{"compound": "RhIr5Ga6 intermetallic", "space_group": "Cmmm, No. 65", "method": "DFT (r2SCAN)", "nearest neighbours (Rh–Ga) [Å]": 2.60, "nearest neighbours (Ir–Ga) [Å]": 2.61}
{"compound": "low-temperature 4H-strontium manganite", "method": "r2SCAN+U", "gap slope with pressure [meV/GPa]": 17.0, "calculated gap slope with log volume [eV]": -2.35, "calculated least direct gap slope with log volume [eV]": -2.35, "log moment slope with log volume": 0.42, "hydrostatic bulk modulus [GPa]": 138, "experiment": "SrMnO3 (4-layer polytype, P63/mmc): bulk modulus = 136 GPa (powder, compression in nitrogen medium to 40 GPa)"}
{"compound": "Mg3BiSb", "space_group": "P-1", "method": "hybrid DFT (HSE06)", "calculated band gap [eV]": 1.24}
{"compound": "SrMn(CO3)2", "space_group": "R-3, No. 148", "method": "r2SCAN+U", "electron mass (in the ab plane) [m_e]": 1.2, "electron mass (along c) [m_e]": 2.4}
{"compound": "MoMn3Ni12 intermetallic", "space_group": "P4/mmm, No. 123", "method": "DFT (r2SCAN)", "largest spin moment within a sphere [μB]": 3.64}
{"compound": "Ta4AlSiC2", "space_group": "P-6m2, No. 187", "method": "DFT (r2SCAN)", "resistivity times mean free path along worst axis [×10⁻¹⁶ Ω m²]": 122}
{"compound": "Ti6CuGa5", "space_group": "Cmmm", "method": "DFT (r2SCAN)", "mean Bader basin volume (Ti) [Å³]": 11.8, "mean Bader basin volume (Cu) [Å³]": 16.8, "mean Bader basin volume (Ga) [Å³]": 19.1}
{"compound": "C18H17N3O", "space_group": "P21, No. 4", "method": "hybrid DFT (HSE06)", "calculated least direct gap [eV]": 3.73, "calculated band gap with spin-orbit coupling [eV]": 3.71}
{"compound": "silver iron palladium oxide Ag3FePd3O8", "space_group": "C2/m, No. 12", "method": "r2SCAN+U", "states at the Fermi level [per eV per atom]": 0.24}
{"compound": "Tl2OsCl2F4", "space_group": "C2/m, No. 12", "method": "hybrid DFT (HSE06)", "calculated least direct gap [eV]": 1.90}
{"compound": "MgAg4", "space_group": "I4/m", "method": "DFT (r2SCAN)", "interband ε2 (0.5 eV)": 63, "interband ε2 (0.75 eV)": 20, "interband ε2 (1 eV)": 7.2, "interband ε2 (1.25 eV)": 3.7, "interband ε2 (1.5 eV)": 2.0, "interband ε2 (2 eV)": 1.1}
{"compound": "SrCu6Sb4", "space_group": "P-6", "method": "DFT (r2SCAN)", "volume [Å³ per atom]": 18.9}
{"compound": "cesium vanadium bromide CsV3Br12", "space_group": "R3c, No. 161", "method": "r2SCAN+U+rVV10", "magnetisation [T]": 0.066, "spin polarisation at Fermi level [%]": 100}
{"compound": "rubidium phosphide RbP7", "space_group": "Pbcm, No. 57", "method": "r2SCAN+rVV10", "mean Bader charge (Rb) [e]": 0.83, "mean Bader charge (P) [e]": -0.12}
{"compound": "K4CePr3S8", "space_group": "R-3m", "method": "r2SCAN+rVV10", "site moments without the 4f moments of Pr (Ce) [μB]": 0.99}
{"compound": "Pr2NiO4", "space_group": "P42/ncm", "method": "r2SCAN+U", "nearest neighbours (Ni–O) [Å]": 1.95, "nearest neighbours (Pr–O) [Å]": 2.33}
{"compound": "ScRh2Ga intermetallic", "space_group": "Fm-3m, No. 225", "method": "DFT (r2SCAN)", "mean Bader basin volume (Sc) [Å³]": 9.3, "mean Bader basin volume (Rh) [Å³]": 18.5, "mean Bader basin volume (Ga) [Å³]": 12.8}
{"compound": "BaNi2In2 intermetallic", "space_group": "C2/m, No. 12", "method": "DFT (r2SCAN)", "formation energy [eV per atom]": -0.29}
{"compound": "TaVNi", "space_group": "Imma", "method": "DFT (r2SCAN)", "unscreened plasma energy of free electrons [eV]": 3.33, "least unscreened plasma energy over polarisations [eV]": 2.87, "lowest plasmon [eV]": 20.26, "plasmonic quality −ε1/ε2 at 633 nm": 0.02, "sunlight absorbed by an opaque piece [%]": 37, "daylight through a 10 nm film [%]": 17}
{"compound": "thallium holmium yttrium selenide Tl2HoYSe4", "space_group": "P2/m, No. 10", "method": "r2SCAN+rVV10", "electron density of states mass [m_e]": 2.9, "effective density of conduction states at 300 K [per cm³]": 1.2e+20, "distance to the next conduction band [eV]": 0.00, "hole mass [m_e]": 0.28, "hole density of states mass [m_e]": 0.31, "effective density of valence states at 300 K [per cm³]": 4.3e+18}
{"compound": "SrAl4O7", "space_group": "Pmn21", "method": "DFT (r2SCAN)", "field gradient Vzz (Sr) [×10²¹ V/m²]": 3.92, "field gradient's asymmetry (Sr)": 0.71, "quadrupole coupling size (Sr) [MHz]": 28.9, "highest NQR line (Sr) [MHz]": 4.61}
{"compound": "Bi2V3(PO4)6", "space_group": "P1, No. 1", "method": "r2SCAN+U", "magnetisation [T]": 0.076}
{"compound": "barium scandium selenide BaScSe2", "space_group": "R-3m, No. 166", "method": "r2SCAN+rVV10", "states at the Fermi level [per eV per atom]": 0.50}
{"compound": "alpha-potassium carbonate", "method": "DFT (r2SCAN)", "volume [Å³ per atom]": 16.2, "experiment": "K2CO3 (P21/c): volume = 15.66 Å³/atom (diffraction)"}
{"compound": "Eu6SbO12", "space_group": "R-3, No. 148", "method": "DFT (r2SCAN)", "formation energy [eV per atom]": -2.86}
{"compound": "VRh2Zn intermetallic", "space_group": "Fm-3m, No. 225", "method": "DFT (r2SCAN)", "states at the Fermi level per eV per atom of its element (V 3d)": 1.12, "states at the Fermi level per eV per atom of its element (Rh 4d)": 0.53, "states at the Fermi level per eV per atom of its element (Zn 3d)": 0.007}
{"compound": "Sc4Rh3Ge", "space_group": "Pmmm", "method": "DFT (r2SCAN)", "calculated band gap [eV]": 0.00}
{"compound": "SO2F2", "space_group": "P41212", "method": "r2SCAN+rVV10", "energy above hull [meV/atom]": 0.0, "cohesive energy [eV/atom]": 3.78, "density [g/cm³]": 2.39}
{"compound": "K2SnBi2 intermetallic", "space_group": "C2/m, No. 12", "method": "r2SCAN+rVV10", "formation energy [eV per atom]": -0.38}
{"compound": "ThTc2Si2", "space_group": "I4/mmm", "method": "DFT (r2SCAN)", "reflectance (450 nm) [%]": 43, "reflectance (550 nm) [%]": 39, "reflectance (633 nm) [%]": 44, "reflectance (650 nm) [%]": 46}
{"compound": "Cs2AuPS4", "space_group": "Pbcm, No. 57", "method": "r2SCAN+rVV10 shifted to the HSE06 gap", "refractive index at long wavelengths": 2.07, "electronic permittivity": 4.29, "refractive index at 589 nm": 2.15, "birefringence at long wavelengths": 0.207, "birefringence at 589 nm": 0.238, "Abbe number": 17}
{"compound": "Hf4ZnC2P", "space_group": "P-6m2, No. 187", "method": "DFT (r2SCAN)", "resistivity times mean free path along worst axis [×10⁻¹⁶ Ω m²]": 103}